Computed values

crystal	symmetry	case	experiment	functional	result
vysotskite (PdS)	P42/m	at 3 GPa	PdS (B34, P42/m) at ambient pressure: density 6.6 g/cm³; PdS (tetragonal, P42/m) at ambient pressure: a = 6.43, c = 6.63 Å	r2SCAN meta-GGA	lattice constant a 6.421 Å; lattice constant c 6.591 Å; density 6.769 g/cm³; mean distance to the nearest neighbour 2.321 Å; shortest distance from S to its first shell of neighbours 2.315 Å; longest distance from S to its first shell of neighbours 2.347 Å
Ga7AlP3As5	Pm	+1% biaxial strain in the (001) plane	-	DFT (PBEsol)	lattice constant a 6.900 Å; lattice constant b 3.985 Å; lattice constant c 13.03 Å; density 4.629 g/cm³; mean distance to the nearest neighbour 2.401 Å; shortest distance from Al to its first shell of neighbours 2.366 Å
Cr3Fe3Ga2C2	P-4m2	-	-	DFT (PBE)	lattice constant a 3.816 Å; lattice constant c 7.687 Å; density 7.223 g/cm³; mean distance to the nearest neighbour 2.061 Å
TiO2-II	Pbcn	under biaxial strain of -1.5% in the (100) plane	TiO2 (Pbcn): a = 4.531, b = 5.501, c = 4.906 Å (powder, on the paper's own axes); unstrained TiO2 (TiO2 II (α-PbO2 type), Pbcn): density 4.329 g/cm³	DFT (PBE)	lattice constant a 4.653 Å; lattice constant b 5.492 Å; lattice constant c 4.857 Å; density 4.275 g/cm³; mean distance to the nearest neighbour 1.877 Å; shortest distance from O to its first shell of neighbours 1.877 Å
ordered Ta0.5Nb0.5Ni3	Pmm2	under biaxial strain of +1.5% in the (100) plane	-	DFT (PBE)	lattice constant a 4.203 Å; lattice constant b 5.190 Å; lattice constant c 4.620 Å; density 10.31 g/cm³; mean distance to the nearest neighbour 2.572 Å; shortest distance from Ta to its first shell of neighbours 2.599 Å
YNbO4	I-4m2	P = 4 GPa	YNbO4 (β-fergusonite, C2/c) at ambient pressure: density 5.57 g/cm³ (calculated from cell)	DFT (PBEsol)	lattice constant a 3.971 Å; lattice constant c 10.80 Å; density 4.794 g/cm³; mean distance to the nearest neighbour 1.995 Å; shortest distance from Y to its first shell of neighbours 2.123 Å; longest distance from Y to its first shell of neighbours 2.123 Å
CoAuSi4	R-3m	-	-	DFT (PBE)	lattice constant a 3.910 Å; lattice constant c 20.86 Å; density 6.640 g/cm³; mean distance to the nearest neighbour 2.357 Å; shortest distance from Co to its first shell of neighbours 2.282 Å; longest distance from Co to its first shell of neighbours 2.371 Å
Ta2NbWCo12	I4/mmm	-	-	DFT (PBEsol)	lattice constant a 7.170 Å; lattice constant c 7.166 Å; density 12.13 g/cm³; mean distance to the nearest neighbour 2.517 Å; shortest distance from Ta to its first shell of neighbours 2.535 Å; longest distance from Ta to its first shell of neighbours 2.555 Å
CoPd3Ge2Si2	Pm	-	-	r2SCAN meta-GGA	lattice constant a 5.619 Å; lattice constant b 3.392 Å; lattice constant c 6.119 Å; density 8.252 g/cm³; mean distance to the nearest neighbour 2.396 Å; β of the conventional cell 90.52 °
Ba4SrSn5O15	P4/mmm	-	-	r2SCAN meta-GGA	lattice constant a 4.122 Å; lattice constant c 20.61 Å; density 6.975 g/cm³; mean distance to the nearest neighbour 2.226 Å
CdZnSn2O6	R3	R3 order with 46% unlike pairs	-	DFT (PBEsol)	lattice constant a 5.406 Å; lattice constant c 14.39 Å; density 6.993 g/cm³; mean distance to the nearest neighbour 2.061 Å
cubic double perovskite Ba2BiSbO6	-	uniaxial strain ε = +2% along [111]	unstrained Ba2BiSbO6 (Fm-3m): a = 8.579 Å (diffraction)	DFT (PBE)	lattice constant a 8.695 Å; density 7.091 g/cm³; mean distance to the nearest neighbour 2.258 Å; shortest distance from Sb to its first shell of neighbours 2.025 Å; longest distance from Sb to its first shell of neighbours 2.025 Å; mean transverse strain -0.650 %